calcite CaCO3 (R-3c), +0.8% biaxial strain in the (0001) plane by GGA-PBEsol -> hole mass (harmonic mean over directions) 2.496 m_e, energy relative to the unstrained cell 0.575 meV/atom, mean in-plane stress, positive in tension 1.095 GPa
NiPtFeMn (Pmm2), +1% biaxial strain in the (010) plane by PET-OMat-S (machine-learned potential) -> volume 13.2 Å³ per atom
SbGa3N2AsP (Cm) by r²SCAN -> formation energy -0.02 eV per atom
ZnFeO2 (Pmmm) by PET-OMat-S (machine-learned potential) (remark: doubtful) -> shear modulus (Hill average) 46.73 GPa, Young's modulus (Hill average) 126.8 GPa, highest zone-centre vibration of the computed cell 482.2 cm⁻¹, Poisson's ratio (Hill average) 0.357, longitudinal speed of sound in a polycrystal 5.874 km/s, transverse speed of sound in a polycrystal 2.771 km/s
GaAlN2 (P3m1), P3m1 order with 50% unlike pairs by GGA-PBEsol -> lattice constant a 3.146 Å, lattice constant c 15.29 Å, density 4.739 g/cm³, mean distance to the nearest neighbour 1.909 Å
GeSiN2O (Cc) by HSE06@PBE -> computed band gap 5.60 eV
Cu4FeAs2O10 (P-1) by PBE+U -> formation energy -1.28 eV per atom
Sb4S3Te3 (C2/m), +1.5% biaxial strain in the (100) plane by MACE-MPA-0+D3(BJ) (machine-learned potential) -> volume 29.0 Å³ per atom
Mg3ZnS4 (C2/m), +2.4% biaxial strain in the (010) plane, other dimensions held by r²SCAN -> mean distance to the nearest neighbour 2.593 Å, shortest distance from Zn to its first shell of neighbours 2.573 Å, longest distance from Zn to its first shell of neighbours 2.645 Å
Al4NbTa3 (I4/mmm), on the lattice of Ta3NbRu4 by GGA-PBE -> mean distance to the nearest neighbour 2.759 Å, mean distance from the Al site to its 13 nearest neighbours 2.904 Å
VSnSe4 (P-3m1) by PBE+D3(BJ) -> density of states within about 0.2 eV of the Fermi level 0.435 states/eV per atom, spin polarisation near the Fermi level 69.95 %, largest spin moment on one atom 1.283 μB
GeTiO3 (R-3) by GGA-PBEsol -> formation energy -2.37 eV per atom
Nb4Ni2FeAs8 (P-4m2) by GGA-PBE -> largest spin moment on one atom 1.180 μB
CrHgSbO4 (Pnma) by PBE+U -> largest spin moment on one atom 3.670 μB
fcc iron (Fm-3m) by WC (remark: not the ground state) -> density of states within about 0.2 eV of the Fermi level 1.549 states/eV per atom, mean Fermi velocity 3.740 10⁵ m/s, spin polarisation near the Fermi level 4.19 %, largest spin moment on one atom 0.907 μB; vs measured: ordered moment = 0.7 μB (fcc, for Fe, metastable fcc phase)
GaBNP (P-6m2) by PET-OMat-S (machine-learned potential) (remark: doubtful: it includes the strain energy of another functional's geometry) -> formation energy 1.53 eV per atom
lead scandium niobate (P4/mmm), on the lattice of Ba2ScNbO6 by r²SCAN -> mean distance to the nearest neighbour 2.171 Å, mean distance from the Pb site to its 12 nearest neighbours 2.930 Å
Ta6Ti (R-3) by PET-OMat-S (machine-learned potential) -> formation energy 0.02 eV per atom
murashkoite (iron monophosphide), +2% biaxial strain in the (010) plane by vdW-DF-C09 -> largest spin moment on one atom 0.586 μB; vs measured: unstrained FeP (orthorhombic MnP-type, Pnma): ordered moment = 0.4 μB (for Fe, neutron powder diffraction)
SnPb5S4Se2 (C2/m), +3% uniaxial strain along [010] by GGA-PBE -> longest distance from Pb to its first shell of neighbours 3.088 Å, mean transverse strain -0.899 %
Cu3PBi (P-6m2) by GGA-PBEsol -> formation energy 0.27 eV per atom
BiSbSe3, two-dimensional (2D) nanosheet by HSE06 -> computed smallest direct gap 1.480 eV
WSnS3Se (P3m1) by r2SCAN+D3(BJ) (remark: doubtful: the gap is so narrow that the bands may be crossed or inverted) -> computed smallest direct gap 1.283 eV
Mg3O2S (P-3m1) by revTPSS -> formation energy -2.17 eV per atom